{"compound": "Cs2Pb2Cl3Br3", "space_group": "Pmmm, no. 47", "method": "GGA-PBE", "remark": "doubtful: it includes the strain energy of another functional's geometry", "heat of formation [eV atom⁻¹]": -1.50}
{"compound": "bcc elemental iron", "space_group": "Im-3m, no. 229", "observed": "Debye temperature = 477 K (compiled low-temperature limit)", "method": "revTPSS", "θ_D from the mean sound velocity [K]": 512.8}
{"compound": "Sb3Al3P5As", "space_group": "P3m1", "method": "GGA-PBEsol", "cell volume per atom [Å³ per atom]": 25.1}
{"compound": "lead titanium tin oxide (Pb2TiSnO6)", "space_group": "P4mm, no. 99", "method": "TASK", "calculated bandgap [eV]": 3.61}
{"compound": "HfSiN2", "space_group": "P-6m2, no. 187", "method": "rSCAN", "electronic DOS g(E_F) [states/eV per atom]": 0.057}
{"compound": "2H-carborundum", "space_group": "P6_3mc, no. 186", "system": "under uniaxial strain of -2.25% in the [11-20] direction", "observed": "unstrained SiC (2H, P63mc): band gap = 3.2 eV", "method": "GW (G0W0 from PBEsol)", "calculated bandgap [eV]": 2.89}
{"compound": "lithium iron arsenide (LiFeAs)", "space_group": "P4/nmm, no. 129", "method": "AM05", "magnetic moment [μB/atom]": 0.39}
{"compound": "MgPbSSe", "space_group": "R3m, no. 160", "system": "-0.8% biaxial strain parallel to (11-20)", "method": "LDA", "calculated bandgap [eV]": 0.70}
{"compound": "scandium orthoaluminate (ScAlO3)", "space_group": "R3c, no. 161", "method": "LDA", "calculated direct gap E_g,dir [eV]": 4.813}
{"compound": "lithium titanium sulfide (LiTi3S6)", "space_group": "P-3m1, no. 164", "system": "+2% biaxial strain parallel to (0001)", "method": "r²SCAN", "calculated bandgap [eV]": 0.00}
{"compound": "Ti-Cd-Tl-Sn compound Ti12Cd2TlSn", "space_group": "P-6m2, no. 187", "method": "MACE-MPA-0 (machine-learned potential)", "lowest ω_opt(Γ) (< 0 if imaginary) [1/cm]": 64.68}
{"compound": "Na2MgF4", "space_group": "I4/mmm", "method": "GGA-PBEsol", "lowest ω_opt(Γ) (< 0 if imaginary) [1/cm]": -48.98, "mean high-frequency relative permittivity": 1.885, "isotropically averaged refractive index n(λ → ∞)": 1.373, "extraordinary minus ordinary refractive index": -0.015}
{"compound": "MnPtNi6", "space_group": "Fm-3m", "system": "+2.25% uniaxial strain along [001]", "method": "PET-OMat-S (machine-learned potential)", "E_strain [meV atom⁻¹]": 2.809, "σ_uniaxial (tensile > 0) [GPa]": 3.488}
{"compound": "K3NaSe2O6", "space_group": "P-3, no. 147", "method": "optB88-vdW", "harmonic average of the effective mass of holes over crystal directions [mₑ]": 2.255}
{"compound": "potassium iron oxide (K5Fe3O6)", "space_group": "I-42d, no. 122", "method": "PBE+U", "magnetic moment [μB/atom]": 0.21}
{"compound": "L12 Fe3Ga", "observed": "a = 3.701 Å (diffraction)", "method": "GGA-PBEsol", "cell length a [Å]": 3.618, "theoretical density [g/cm3]": 8.320, "average nearest-neighbour interatomic distance [Å]": 2.558}
{"compound": "hcp Ni", "space_group": "P63/mmc", "observed": "Ni (fcc, Fm-3m): saturation moment per atom = 0.6 μB", "method": "r²SCAN", "magnetic moment [μB/atom]": 0.70}
{"compound": "Pt-Fe compound Pt3Fe", "space_group": "Pm-3m, no. 221", "system": "using the Co3Fe cell parameters", "observed": "unstrained Fe0.25Pt0.75 (alloy, Fm-3m): saturation moment per atom = 0.94 μB (4.2 K, magnetization)", "method": "GGA-PBE", "magnetic moment [μB/atom]": 0.80}
{"compound": "AsAlN2", "space_group": "P3m1, no. 156", "method": "AM05", "cell volume per atom [Å³ per atom]": 13.8}
{"compound": "Cu4SiCO6", "space_group": "C2, no. 5", "system": "pressure: 8 GPa", "method": "GGA-PBE", "cell volume per atom [Å³ per atom]": 12.7}
{"compound": "tungsten rhenium oxide (W3ReO12)", "space_group": "Cm, no. 8", "system": "pressure: 5 GPa", "method": "PET-MAD-S 1.6 (machine-learned potential)", "cell volume per atom [Å³ per atom]": 13.3}
{"compound": "lanthanum yttrium scandium oxide (LaYSc2O6)", "space_group": "P4/mmm, no. 123", "method": "revPBE", "calculated direct gap E_g,dir [eV]": 2.629}
{"compound": "calcium cadmium zinc oxide (CaCdZn2O4)", "space_group": "Amm2, no. 38", "method": "GW (G0W0 from PBE)", "calculated direct gap E_g,dir [eV]": 1.770}
{"compound": "InPS2", "space_group": "P-6m2, no. 187", "method": "GGA-PBEsol", "cell volume per atom [Å³ per atom]": 19.6}
{"compound": "hafnium tantalum molybdenum carbide (HfTaMoC3)", "space_group": "P3m1, no. 156", "system": "under +1.5% shear between [1-100] and [11-20]", "method": "MACE-MPA-0 (machine-learned potential)", "E_strain [meV atom⁻¹]": 1.476, "σ_shear [GPa]": 2.786}
{"compound": "AlBSb2", "space_group": "C2/m, no. 12", "method": "rev-vdW-DF2", "cell length a [Å]": 11.37, "cell parameter along the b axis [Å]": 3.616, "c [Å]": 9.483, "theoretical density [g/cm3]": 5.286, "average nearest-neighbour interatomic distance [Å]": 2.204, "∠(a, c) of the conventional cell [deg]": 115.0}
{"compound": "Ge5Si", "space_group": "Imm2", "system": "+0.5% biaxial strain in the (001) plane", "method": "GGA-PBEsol", "remark": "doubtful: the gap is so narrow that the bands may be inverted", "harmonic average of the effective mass of holes over crystal directions [mₑ]": 0.055}
{"compound": "tin telluride (SnTe5)", "system": "two-dimensional crystal", "method": "r²SCAN", "remark": "doubtful: it includes the strain energy of another functional's geometry", "heat of formation [eV atom⁻¹]": 0.14}
{"compound": "lead tin ruthenium oxide (Pb3SnRu2O9)", "space_group": "P4/mmm, no. 123", "method": "MACE-MPA-0 (machine-learned potential)", "cell volume per atom [Å³ per atom]": 13.3}
{"compound": "Ta", "space_group": "Fm-3m", "method": "revPBE", "remark": "doubtful: it includes the strain energy of another functional's geometry", "ΔE vs. BCC [meV atom⁻¹]": 235.8}
{"compound": "Be3Zn3S4Se2", "space_group": "Cm", "system": "-0.5% uniaxial strain along [001]", "method": "GGA-PBEsol", "m_e* [mₑ]": 0.21}
{"compound": "ZnGeTi2O6", "space_group": "R3, no. 146", "system": "-3% biaxial strain parallel to (0001)", "method": "r²SCAN", "(0001) out-of-plane strain [%]": 5.816}